Computed values

Q: What does DFT (r2SCAN) give for cubic calcium fluoride (remark: doubtful: it includes the strain energy of another functional's geometry)?
A: The E_f is -4.26 eV atom⁻¹.
Experimentally, it has a formation enthalpy of -1228 kJ/mol (298 K).

Q: What does r2SCAN+rVV10 give for ordered Ta0.25Nb0.75N [R-3m]?
A: The theoretical band gap is 0.00 eV.

Task: estimate the DFT-PBEsol result for Cu2GaAlO4 [P-3m1] ((0001) plane strained biaxially by -1.2%).
Answer: strain energy per atom 3.284 meV per atom and average in-plane stress (tensile positive) -3.945 GPa

Q: What does PBE+D3(BJ) give for Al4Se3S [P3m1]?
A: The cell volume per atom is 23.7 Å³ per atom.

Q: What does DFT-PBEsol give for SrCuN [P63/mmc] (remark: without LO-TO splitting)?
A: The ω_max(Γ) is 277 cm⁻¹.

Q: What does optB88-vdW give for Ti4NbN5 [C2/m] ((100) plane strained biaxially by +1.5%)?
A: The theoretical band gap is 0.00 eV.

Q: What does DFT-PBE give for TiSn3S6Se2 [Cm]?
A: The theoretical band gap is 0.15 eV.

Task: estimate the DFT-PBE result for ZrTiSe4 [P21/m].
Answer: theoretical lowest direct bandgap 0.229 eV

Task: estimate the rigid-ion Morse (force field) result for tetragonal rutile stannic oxide (under uniaxial strain of -0.75% in the [001] direction).
Answer: cell volume per atom 11.9 Å³ per atom
In the lab, unstrained SnO2 (P42/mnm) shows a volume of 11.92 Å³/atom (diffraction).

Q: What does DFT-PBEsol give for GeTe (germanium monotelluride) [F-43m]?
A: The relative energy (rocksalt phase = 0) is 339.7 meV per atom.

Q: What does DFT-PBE give for Zn4InScO7 [P63/mmc] (using the Zn4InGaO7 cell parameters)?
A: The average nearest-neighbor distance is 1.986 Å and the average Sc-site bond length (5 nearest neighbors) is 2.005 Å.

Task: estimate the PBE+U result for VB2O4F [P32].
Answer: cell volume per atom 8.7 Å³ per atom

Task: estimate the DFT-PBE result for WRh [P4/mmm].
Answer: lowest optical phonon frequency at Γ (imaginary shown as negative) 134.2 cm⁻¹

Q: What does Stillinger-Weber (force field) give for Cd3Zn3S5Se [P3m1]?
A: The cell volume per atom is 22.6 Å³ per atom.

Q: What does PET-MAD-S 1.6 (machine-learned potential) give for NaF (sodium fluoride) [P63/mmc]?
A: The relative energy (rocksalt phase = 0) is 68.93 meV per atom.

Q: What does PET-OMAD-S (machine-learned potential) give for ordered Ge0.25Si0.75 [R-3m]?
A: The cell volume per atom is 22.1 Å³ per atom.

Task: estimate the DFT-PBEsol result for PbAs2O6 [P-31m] (using the HgAs2O6 cell parameters).
Answer: B_0 179 GPa

Task: estimate the rigid-ion Morse (force field) result for ZnNi3O4 [R-3m].
Answer: G_H 115.4 GPa, Young's modulus E in the Hill approximation 288.6 GPa, isotropic Poisson ratio (VRH) 0.250, v_L (polycrystal) 7.074 km/s, aggregate shear-wave velocity V_S 4.083 km/s and θ_D^el 645.1 K

Task: estimate the optB88-vdW result for TiGeO4 [Cmmm] ((001) plane strained biaxially by -1.6%).
Answer: cell volume per atom 10.0 Å³ per atom

Task: estimate the CHGNet 0.3.0 (machine-learned potential) result for HfTiGe2Si2 [F222] ((010) plane strained biaxially by +0.8%).
Answer: cell volume per atom 16.6 Å³ per atom

Q: What does PBE+D3(BJ) give for WSSe [P3m1]?
A: The ΔE relative to the P63mc configuration is 4.143 meV per atom.

Q: What does MACE-MPA-0 (machine-learned potential) give for ScAl2 [Fd-3m] (using the ErAl2 cell parameters)?
A: The G_H is 52.02 GPa, the Young's modulus E in the Hill approximation is 121.1 GPa, the C11 is 129.4 GPa, the C12 is 25.52 GPa, the C44 is 52.05 GPa and the isotropic Poisson ratio (VRH) is 0.164.

Q: What does HSE06@PBE give for MgCdGa4O8 [F-43m] ((001) plane strained biaxially by -2%)?
A: The theoretical lowest direct bandgap is 3.675 eV.

Task: estimate the DFT-PBE result for MnFe2Pd3Ni6 [Pmm2] (remark: doubtful: it includes the strain energy of another functional's geometry).
Answer: E_f -0.07 eV atom⁻¹

Q: What does DFT (r2SCAN) give for NiRh2Al5 [Pmm2]?
A: The D(E) averaged from about 0.2 eV below to about 0.2 eV above E_F is 0.374 states/eV per atom.

Task: estimate the rVV10 result for ordered W0.5Mo0.5Te2 [Pmma].
Answer: distance from Mo to its farthest first-shell neighbor 2.768 Å

Q: What does rev-vdW-DF2 give for Sn2WMoSe8 [Imm2] (+2.4% axial strain along [001] at fixed cross-section)?
A: The D(E) averaged from about 0.4 eV below to about 0.4 eV above E_F is 0.304 states/eV per atom, the strain energy per atom is 4.183 meV per atom and the uniaxial stress (+ tensile, − compressive) is 2.551 GPa.

Task: estimate the optB88-vdW result for a free-standing 2D crystal of ordered WS1.5Se0.5.
Answer: theoretical lowest direct bandgap 1.736 eV

Q: What does MACE-MPA-0 (machine-learned potential) give for SrPbY4O8 [Amm2]?
A: The G_H is 36.84 GPa, the Young's modulus E in the Hill approximation is 98.74 GPa, the isotropic Poisson ratio (VRH) is 0.340, the v_L (polycrystal) is 5.064 km/s, the aggregate shear-wave velocity V_S is 2.492 km/s and the θ_D^el is 333.6 K.

Task: estimate the DFT (r2SCAN) result for L10 NiFe [P4/mmm].
Answer: D(E) averaged from about 0.2 eV below to about 0.2 eV above E_F 0.604 states/eV per atom, degree of spin polarisation around E_F -55.71 % and largest single-site spin moment (m_max) 2.917 μB
Experiment gives NiFe (alloy, Fm-3m) an ordered moment of 2.6 μB (for Fe, neutron diffuse scattering).

Task: estimate the rev-vdW-DF2 result for CrNbS2Se2 [P2/m] (under uniaxial strain of -2.4% in the [010] direction).
Answer: lattice parameter a 5.802 Å, unit-cell parameter b 3.317 Å, lattice constant c 6.016 Å, crystallographic density D_x 5.263 g/cm^3, average nearest-neighbor distance 2.424 Å and smallest first-neighbour distance of selenium 2.512 Å

Task: estimate the DFT (LDA) result for CdSnBr4 [P4/nmm] (remark: doubtful: it includes the strain energy of another functional's geometry).
Answer: E_f -0.72 eV atom⁻¹